Simulation summary

Ni₂H (space group R3̄m, no. 166) by r2SCAN meta-GGA → formation energy 0.06 eV per atom [lab value: NiH0.5 (alloy): formation enthalpy = -2.2 kJ/mol (298 K, calorimetry)]
Li₂Sb (space group Fm3̄m, no. 225) by r2SCAN meta-GGA → calculated band gap 0.00 eV
CdSb₂Br₂ (space group R3̄m, no. 166) by r2SCAN+rVV10 → density 5.31 g/cm³, energy above competing phases 40 meV/atom, cohesive energy 2.54 eV/atom
NbVB₂ (space group Amm2, no. 38) by r2SCAN meta-GGA → resistivity at 300 K 12.2 μΩ cm
LiTi2NbIn2 (space group P4/mmm) by r2SCAN meta-GGA (remark: the magnetic order is undecided) → net magnetic moment 0.05 μB per atom
CuTh2(PO4)3 (space group C2/c) by r2SCAN meta-GGA → volume 13.9 Å³ per atom [lab value: volume = 13.72 Å³/atom (diffraction)]
KCu2Sb4 (space group C2/c), no spin by r2SCAN+rVV10 → volume 28.4 Å³ per atom
Cs₃(PF₆)₂Br (space group R3̄c, no. 167) by r2SCAN+rVV10 → density 3.54 g/cm³, energy above competing phases 23 meV/atom, cohesive energy 4.14 eV/atom
PbGeBr₂Cl₂ (space group P2₁, no. 4) by r2SCAN+rVV10 → static dielectric constant 25.4
PdGe₂ (space group Pnnm, no. 58), wavelength: 633, thickness: 10 by PBEsol, for the best-conducting or the mean polarisation → energy of the lowest plasmon for the best-conducting or the mean polarisation 16.56 eV
VSi (space group Cmcm) by r2SCAN meta-GGA → density 5.04 g/cm³, energy above competing phases 132 meV/atom, cohesive energy 5.09 eV/atom, states at Fermi level 0.74 per eV per atom
Rb₃TlF₆ (space group I4/mmm, no. 139) by r2SCAN, of the electrons alone, at long wavelengths → refractive index 1.430, birefringence 0.014